crystal  symmetry  theory  volume [Å³ per atom]  experiment
Pd7Pt2  P-31m  r2SCAN  15.0  -
CaY7  Fm-3m  r2SCAN  34.7  -
Zr11Rh4In9  Cmmm  r2SCAN  20.8  -
LiTb5Sn3  P63/mcm  r2SCAN  26.8  volume 25.69 Å³/atom (293 K, diffraction)
CsCdCo2Cl8  P-1  r2SCAN+U+rVV10  26.1  -
LiAu3Sn4  P6_3mc  r2SCAN  22.9  volume 22.36 Å³/atom (diffraction)
Ni2CuZn5  I4/mmm  r2SCAN  12.3  -
Cs2Th2SnTe6  C2/m  r2SCAN+rVV10  44.4  -